HSE predicts that a Ga-on-Mg substitution in post-perovskite magnesium metagermanate (1/6 substitution) (remark: doubtful: the moment doesn't fit the electron count, so bands are partly filled on this k-mesh) has a calculated largest eigenvalue gap in the neighborhood of the Fermi level of 2.987 eV, a calculated HOMO-LUMO energy gap ΔEHL of 0.000 eV, a total magnetic moment per cell of 0.750 μ_B and a largest on-site spin moment of 0.379 μ_B. When undoped MgGeO3 (Pbca) is measured, the optical gap is 5.68 eV (polycrystal, 295 K, diffuse reflectance).

HSE predicts that a Cr-on-Mg substitution in magnesium silicide in Fm3̄m, #225 (1/32 substitution) has a calculated largest eigenvalue gap in the neighborhood of the Fermi level of 0.271 eV, a calculated HOMO-LUMO energy gap ΔEHL of 0.000 eV, a total magnetic moment per cell of 4 μ_B and a largest on-site spin moment of 3.924 μ_B. Measurements on undoped Mg2Si (antifluorite, Fm-3m) find a band gap of 0.77 eV (0 K).